ZrFe6Ge6 (P6/mmm): theory against experiment

Volume
- calculated, MACE-MPA-0 (machine-learned potential): 13.85 Å³/atom
- calculated, DFT (PBE): 13.85 Å³/atom
- calculated, r2SCAN meta-GGA: 13.9 Å³/atom
- calculated, SevenNet-0 (machine-learned potential): 13.85 Å³/atom
- calculated, DFT (PBEsol): 13.02 Å³/atom
- calculated, PET-OMat-S (machine-learned potential): 13.83 Å³/atom
- lab: 13.59 Å³/atom (diffraction)

Lattice constant c
- calculated, DFT (PBEsol): 7.963 Å
- calculated, DFT (PBE): 8.098 Å
- calculated, r2SCAN meta-GGA: 8.16 Å
- lab: 8.027 Å (diffraction)

Lattice constant a
- calculated, DFT (PBEsol): 4.971 Å
- calculated, r2SCAN meta-GGA: 5.064 Å
- calculated, DFT (PBE): 5.064 Å
- lab: 5.065 Å (powder X-ray diffraction)
- lab: 5.053 Å (300 K, powder neutron diffraction)
- lab: 5.041 Å (2 K, powder neutron diffraction)